Calculated properties

| Formula | Symmetry | System | measured | Theory | Remark | Result |
|---|---|---|---|---|---|---|
| diindium trioxide | C2/m | on the lattice of Sc2O3 | unstrained In2O3 (bixbyite, Ia-3): band gap = 2.9 eV (direct) | HSE06 hybrid DFT | - | theoretical minimum vertical band gap 2.946 eV |
| indium(II) telluride | Fm3̄m | -2% uniaxial strain along [111] | unstrained InTe (Fm-3m): volume = 29.22 Å³/atom (diffraction) | HSE06 hybrid DFT | - | mean atomic volume 30.0 Å³ per atom |
| Sc₂AgLiTe₄ | I4̄ | - | - | DFT (PBEsol) | - | mean atomic volume 32.6 Å³ per atom |
| GaRh₂Mn | Fm3̄m | +1.5% uniaxial strain along [001], other dimensions held | - | r2SCAN+rVV10 | - | density of electronic states g(E) within roughly 0.2 eV on either side of the Fermi level 0.584 states/eV per atom; mean magnitude of the group velocity on the Fermi surface 3.196 10⁵ m/s; spin polarization near the Fermi level 62.40 %; maximum site-projected spin moment 3.853 μ_B; energy difference ΔE with respect to the unstrained lattice 2.663 meV per atom; uniaxial stress (tension positive) 4.167 GPa |
| zircon-type lutetium(III) phosphate | I4₁/amd | at 8 GPa | LuPO4 (I41/amd) at ambient pressure: refractive index = 1.675 (at 589 nm, in the basal plane) | HSE06+BSE | doubtful | binding energy Eb of the lowest-energy direct exciton 2.431 eV; lowest bright exciton energy 6.013 eV; refractive index n at 589 nm with electron-hole interaction 1.873 |
| gallium orthoniobate | I4̄ | -1% uniaxial strain along [110] | - | WC | - | theoretical VBM–CBM gap 4.59 eV |
| LaSrMg4 | F-43m | - | - | DFT (PBEsol) | - | bulk resistivity at room temperature 40.7 μΩ cm |
| Ta2Pt3 | I4/mmm | - | - | PET-OMat-S (machine-learned potential) | - | E_f -0.62 eV per atom |
| L10 IrNb | - | +0.8% biaxial strain in the (110) plane | unstrained IrNb (P4/mmm): volume = 15.65 Å³/atom (diffraction) | HSE06 hybrid DFT | - | mean atomic volume 15.7 Å³ per atom |
| CdZnTe2 | Pmm2 | - | - | GW (G0W0 from r2SCAN) | - | theoretical minimum vertical band gap 1.893 eV |
| Mo₃TaTi₂ | Cmmm | -1% uniaxial strain along [100] | - | EAM (force field) | - | energy difference ΔE with respect to the unstrained lattice 1.223 meV per atom; uniaxial stress (tension positive) -2.373 GPa |
| TiRh2Zn | Pmmm | - | - | DFT (PBEsol) | - | lowest optical-branch frequency at the BZ center (negative for an imaginary mode) 142.3 cm-1; phonon contribution to the basal-plane electrical resistivity at room temperature 13.92 μΩ cm; ρph(300 K) along c 95.98 μΩ cm; electron-phonon interaction constant lambda 0.093; electron mean free path at room temperature 23.73 nm |
| CsKSe | P42/mmc | - | - | DFT (PBEsol) | - | lowest optical-branch frequency at the BZ center (negative for an imaginary mode) 48.34 cm-1; orientationally averaged electronic relative permittivity εr,∞ 3.559; n_avg (long-wavelength limit, mean over directions) 1.887 |
| TiMoVCrC2 | P4mm | - | - | DFT (PBEsol) | without LO-TO splitting | ω_max(Γ) 728 cm-1 |
| PtCuRu₂O₈ | Immm | -1.5% biaxial strain in the (100) plane | - | DFT (PBEsol) | - | mean atomic volume 10.2 Å³ per atom |
| HfNa₂TeO₆ | R3̄ | - | - | r2SCAN meta-GGA | - | electron effective mass m* 0.52 m_e |
| PdRuSc₂ | P4/mmm | - | - | BEEF-vdW | - | mean atomic volume 17.4 Å³ per atom |
| Al₂GaIn₂Sb₅ | Imm2 | - | - | DFT (PBEsol) | - | transverse elastic wave velocity in the polycrystal 2.231 km/s; θD^el 235.2 K |
| MgNa₂BrClI₂ | Immm | - | - | TASK | - | theoretical minimum vertical band gap 5.890 eV |
| AlGaCdSSe₃ | P1 | +1% biaxial strain in the (001) plane | - | SevenNet-0 (machine-learned potential) | - | mean atomic volume 26.3 Å³ per atom |
| sulfur(VI) oxide | P2₁/c | +1% biaxial strain in the (010) plane | SO3 (P21/c): a = 6.2, b = 4.06, c = 9.31 Å (X-ray diffraction, on the paper's own axes); unstrained SO3 (asbestos-like form, P21/c): density = 2.42 g/cm³ | r2SCAN+D3(BJ) | - | a-axis lattice constant 6.156 Å; cell length b 4.041 Å; unit-cell parameter c 9.044 Å; crystal density 2.515 g/cm3; mean nearest-neighbor separation 1.463 Å; minimum distance from O to its nearest neighbors 1.408 Å |
| Ir₃EuB₂ | P6/mmm | - | - | PET-OMat-S (machine-learned potential) | - | bulk modulus B0 226 GPa |
| GaNiPt₂ | P4/mmm | +4.5% shear strain between [001] and [100] | - | LDA (VWN) | - | density of electronic states g(E) within roughly 0.2 eV on either side of the Fermi level 0.942 states/eV per atom; mean magnitude of the group velocity on the Fermi surface 2.717 10⁵ m/s; maximum site-projected spin moment 0.000 μ_B |
| CuLaMgP₂ | P3m1 | -1.6% biaxial strain in the (11-20) plane | - | r2SCAN meta-GGA | - | energy difference ΔE with respect to the unstrained lattice 5.588 meV per atom; average in-plane normal stress (+ tensile, − compressive) -2.769 GPa |